DFT results

Sc4AgCu2Zn (space group R-3m), Pt substituting for Cu, 1 in 8 by BEEF-vdW (remark: doubtful: it includes the strain energy of another functional's geometry) => ΔE_sub -2.1 eV
hexagonal KLiS (potassium lithium sulfide) (space group P63/mmc, hexagonal), (11-20)-oriented surface, 10.4 Å thick layer by DFT-r2SCAN => ionisation energy 4.4 eV
tetragonal Nb5Se4 (niobium selenide) (space group I4/m, tetragonal), substitutional lanthanum on the niobium site (7-fold site), 1 out of 15 by DFT-HSE06 => DOS within ~0.4 eV of EF 0.394 states/eV per atom
triclinic SnLiRbBr5Cl (space group P1, triclinic) by DFT-HSE06 => volume 35 Å³/atom
hexagonal IrAl3 intermetallic (space group P63/mmc, hexagonal), substitutional lithium on the iridium site, doped with 5.56% lithium by HSEsol => DOS within ~0.4 eV of EF 0.168 states/eV per atom
orthorhombic LuNiAl2 intermetallic (space group Cmcm, orthorhombic), (110)-oriented surface, 11.1 Å thick layer by DFT-PBEsol => DOS within ~0.2 eV of EF 0.645 states/eV per atom
hexagonal LiO (space group P63/mmc) by DD-RSH-CAM => calculated largest gap near EF 7.453 eV, calculated ε(lowest unoccupied) − ε(highest occupied) 7.453 eV; vs measured: optical gap 3.0 eV (powder, 295 K, UV/Vis diffuse reflectance)
trigonal Sr3HfV2O9 (strontium hafnium vanadium oxide) (space group P-3m1, trigonal), neutral oxygen vacancy (next to 2 V), cell size N_atoms = 30 by DFT-r2SCAN => DOS within ~0.4 eV of EF 0.256 states/eV per atom, spin polarization near the Fermi level 99.58 %, net spin magnetization integrated over the cell 6 μ_B, maximum local spin moment 1.230 μ_B
tetragonal La2Rh4InSn3 intermetallic (space group P-4m2, tetragonal), neutral indium-on-tin antisite defect (4-fold site), cell size N_atoms = 30 by DFT-r2SCAN => mean outward displacement of first-shell atoms from the defect site 0.033 Å, maximum displacement of a host atom from its unrelaxed position 0.042 Å
tetragonal Y3Rh2Ag intermetallic (space group P4/mmm, tetragonal), (110)-oriented surface, 9.6 Å thick layer by DFT-r2SCAN => DOS within ~0.2 eV of EF 0.600 states/eV per atom
monoclinic Au3In2Sn intermetallic (space group P21/m, monoclinic) by DFT-HSE06 (remark: doubtful: it includes the strain energy of another functional's geometry) => formation enthalpy -0.1 eV/atom
cubic MnAu2Ga intermetallic (space group Fm-3m, cubic), (110)-oriented surface, 6.7 Å thick layer by WC => DOS within ~0.2 eV of EF 0.447 states/eV per atom, spin polarization near the Fermi level -18.38 %, maximum local spin moment 4.287 μ_B
trigonal cadmium diiodide (space group P-3m1, trigonal), atomically thin sheet, 2L by rVV10 => cleaving energy 0.3 J/m^2
tetragonal PdPtGe (palladium platinum germanide) (space group I-4m2, tetragonal), (100)-oriented surface, 6.0 Å thick layer by DFT-PBEsol (remark: doubtful: the k-mesh, or the interpolation on it, may be too coarse) => work function 4.8 eV
Rb2TeO4 (space group I4/mmm) by B3PW91 => calculated largest gap near EF 3.103 eV, calculated ε(lowest unoccupied) − ε(highest occupied) 3.103 eV
monoclinic YAgW2O8 (yttrium silver tungsten oxide) (space group C2/m, monoclinic), neutral oxygen vacancy (site 3 of 5), cell size N_atoms = 24 by DFT-r2SCAN => mean outward displacement of first-shell atoms from the defect site 0.308 Å, maximum displacement of a host atom from its unrelaxed position 1.668 Å
V5Cr4Zn (space group P4/mmm), (101) surface, 11.4 Å film by r2SCAN+rVV10 => DOS within ~0.2 eV of EF 0.945 states/eV per atom
orthorhombic HfNAt (space group Pmmn, orthorhombic), atomically thin sheet, 2L by HSE06+D3 => mean nearest-neighbor separation 2.421 Å, thickness between the outermost atoms 16.24 Å, average layer-to-layer distance 9.863 Å
tetragonal SrCaO2 (strontium calcium oxide) (space group I41/amd, tetragonal) by MACE-MPA-0 (machine-learned potential) => formation enthalpy -2.9 eV/atom
monoclinic VHf2NbC4 (vanadium hafnium niobium carbide) (space group C2/m, monoclinic), (010)-oriented surface, 7.9 Å thick layer by MACE-MPA-0 (machine-learned potential) => surface formation energy 2.7 J/m^2
orthorhombic MgLa2Zn3Al4 intermetallic (space group C222, orthorhombic), substitutional mercury on the aluminum site (site 1 of 3), 1 out of 12 by optB86b-vdW (remark: doubtful: it includes the strain energy of another functional's geometry) => ΔE_sub 0.3 eV
monoclinic Sn2HfS4Se2 (space group C2/m, monoclinic), atomically thin sheet, 3L by BEEF-vdW => calculated band-gap energy 0.5 eV
Mg2NF (space group I41/amd), (001) surface, 10.0 Å film by MS-B86bl => ionisation energy 3.9 eV
orthorhombic WRhPt3Ni intermetallic (space group Cmcm, orthorhombic), (010)-oriented surface, 14.0 Å thick layer by DFT-r2SCAN => work function 4.8 eV
Rb2TeN2 (space group C2/c), Si substituting for N, 1 in 12 by DFT (LDA) => net spin magnetization integrated over the cell 1 μ_B, maximum local spin moment 0.254 μ_B
Sr2VPO7 (space group Cm) by optB88-vdW => calculated largest gap near EF 3.335 eV, calculated ε(lowest unoccupied) − ε(highest occupied) 3.335 eV
tetragonal WRu3 intermetallic (space group I4/mmm, tetragonal), (100)-oriented surface, 9.5 Å thick layer by DFT-r2SCAN => mean nearest-neighbor separation 2.612 Å, height difference between the highest and lowest nuclei in the film 7.710 Å, separation of the closest pair of atoms 2.560 Å
CdBiS2Cl (space group C2/m) by PET-OMAD-S (machine-learned potential) => bulk modulus B 43 GPa
Zr2AgIn (space group P4/mmm) by PET-MAD-S 1.6 (machine-learned potential) (remark: without LO-TO splitting) => highest Γ-point phonon frequency 176 cm-1
CaZnAs (space group C2/m), (001) surface, 12.7 Å film by DFT-r2SCAN => mean nearest-neighbor separation 2.687 Å, height difference between the highest and lowest nuclei in the film 9.801 Å, separation of the closest pair of atoms 2.552 Å
trigonal MgZnS2 (magnesium zinc sulfide) (space group P3m1, trigonal) by DFT-PBEsol => static dielectric constant 8
orthorhombic MnCo3B2 (manganese cobalt boride) (space group Fmm2, orthorhombic) by MACE-MPA-0 (machine-learned potential) (remark: without LO-TO splitting) => highest Γ-point phonon frequency 509 cm-1